According to PBEsol+D3(BJ)+SOC, GaAlPSb (P2221) has a shear sound speed (polycrystalline) of 2.922 km/s and a Debye temperature from elastic wave velocities of 337.9 K. According to r2SCAN, hexagonal Ti₃Mo₃Ge₂Si (P6̄2m) (ε_[0001] = -1%, uniaxial) has a V/N of 15.3 A^3/atom. According to HLE16, rhombohedral YGaSe₃ (R3m) (remark: doubtful) has an average electronic part of the relative permittivity of 6.777 and a zero-frequency electronic refractive index (directional average) of 2.603. At the PBEsol level, tetragonal HfGeTe (P4/nmm) shows a lattice parameter a of 3.837 Å, a cell length c of 8.447 Å, a theoretical density of 10.11 g/cm3 and an avg. NN distance rNN of 2.827 Å. Experiment gives HfGeTe (P4/nmm) a = 3.87, c = 8.5 Å and a density of 9.88 g/cm³ (tetragonal, X-ray density). At the PBEsol level, tetragonal Mg₂LaInSi (I4mm) shows a V/N of 23.4 A^3/atom. At the TM level, orthorhombic ordered Al₀.₂₅Sc₀.₂₅In₀.₅N (Cmmm) (remark: doubtful) shows a direction-averaged hole mass mh (harmonic mean) of 0.609 m_e. At the PBEsol level, monoclinic Y₄In₂O₉ (Cm) (remark: doubtful) shows a direction-averaged hole mass mh (harmonic mean) of 2.143 m_e. At the PBEsol level, chalcopyrite CuTlTe₂ (-1.5% equibiaxial strain in (001)) (remark: without LO-TO splitting) shows an ω_max(Γ) of 190 cm^-1. At the r2SCAN level, CaAu2GeS4 (I222) shows a lowest zone-centre optic mode frequency (negative when imaginary) of 40.08 cm^-1. According to rVV10, trigonal Zr₂Sn₃S₇Se₃ (P3m1) has a theoretical density of 4.558 g/cm3, an avg. NN distance rNN of 2.640 Å, a lattice parameter a of 3.769 Å, a cell length c of 29.61 Å and an average of the 6 shortest interatomic distances from the Zr site of 2.658 Å. At the r²SCAN-L level, orthorhombic YCoRuP₂ (F222) shows a density of electronic states g(E) within roughly 0.4 eV on either side of the Fermi level of 0.526 states/eV per atom. At the BLYP level, trigonal B₄N₃As (P3m1) (-1.2% equibiaxial strain in (0001)) shows a V/N of 7.9 A^3/atom.